| crystal | space group | case | functional | remark | result | experiment |
|---|---|---|---|---|---|---|
| PtCuAsS$_{2}$ | No. 36 | [010] axis strained uniaxially by +2.4% | r2SCAN meta-GGA | doubtful | N(E) within ~0.2 eV of E$_{F}$ 0.077 states/eV per atom | - |
| ordered Sn$_{0.75}$Si$_{0.25}$O$_{2}$ | No. 12 | biaxial ε$_{∥}$ = -0.5%, (001) plane | r2SCAN meta-GGA | - | electron band mass 0.26 m_0 | - |
| cubic hafnia | - | - | DFT (PBE) | - | volume 11.0 Å³ per atom | volume 11.15 Å³/atom (diffraction) |
| ZrSnSe$_{2}$Te$_{2}$ | - | nanosheet, uniaxially strained by +1.2% along a shortest lattice vector | DFT (PBEsol) | - | a 3.850 Å; b lattice parameter 6.923 Å; average nearest-neighbor distance 2.778 Å; thickness between the outermost atoms 3.663 Å; shortest Sn nearest-neighbour distance 2.799 Å; maximum first-shell Sn–neighbour separation r$_{max}$ 2.908 Å | - |